{"formula": "ordered Ga0.4Al0.6As(11-20) surface", "sg": "Cm, no. 8", "case": "6.0 Å slab", "xc": "LDA", "EA [eV]": 4.97}
{"formula": "WMoS4", "sg": "C2/m", "case": "sheet, 2 layers", "xc": "PBE0@PBE", "EA [eV]": 3.48}
{"formula": "α-quartz silicon dioxide(0001) surface", "case": "11.0 Å slab", "xc": "HSE06@PBE", "EA [eV]": 4.22, "experimental value": "SiO2 (amorphous): electron affinity 0.9 eV (298 K)"}
{"formula": "ordered Hf0.5Ti0.5O2(010) surface", "sg": "Pc, no. 7", "case": "5.3 Å slab", "xc": "PBEsol", "EA [eV]": 4.21}
{"formula": "antimony(III) selenide (Sb2Se3)", "sg": "Pnma, no. 62", "case": "ultrathin sheet, 1 ML", "xc": "HSE06+D3(BJ)", "EA [eV]": 4.21, "experimental value": "Sb2Se3 (Pnma): electron affinity 4.15 eV"}
{"formula": "WS2", "sg": "P63/mmc", "case": "sheet, 1 layer", "xc": "PBE+D3(BJ)", "EA [eV]": 3.73, "experimental value": "WS2 (R3m): electron affinity 3.62 eV (film, 1 layer, inverse photoemission with UPS)"}
{"formula": "Cd2SSe", "sg": "P3m1", "case": "(11-20) surface, 6.4 Å film", "xc": "PBE", "EA [eV]": 4.11}
{"formula": "zinc-blende TiC", "sg": "F-43m", "case": "(110) surface, 11.7 Å film", "xc": "PBE", "EA [eV]": 3.35}